Formula  Symmetry  Case  Functional  Remark  Effective mass of electrons [m₀]  experiment
monoclinic ordered WS1.5Se0.5  Cm  ε_biax = +2.4% in the (100) plane, all other strains zero  GFN1-xTB (tight binding)  doubtful: it relaxed to a cell whose proportions differ from the given one's by over 8%  0.58  -
tetragonal strontium titanate  -  at p = 3 GPa  hybrid DFT (HSE06)  -  0.57  SrTiO3 (I4/mcm) at ambient pressure: electron mass = 1.5 m_e (single crystal, quantum oscillations)
trigonal ordered Ga0.625Al0.375Se0.625S0.375  P3m1  at p = 4.5 GPa  TASK  -  0.72  -
cubic La2ScAlSe6  Fm-3m  -  AM05  -  0.53  -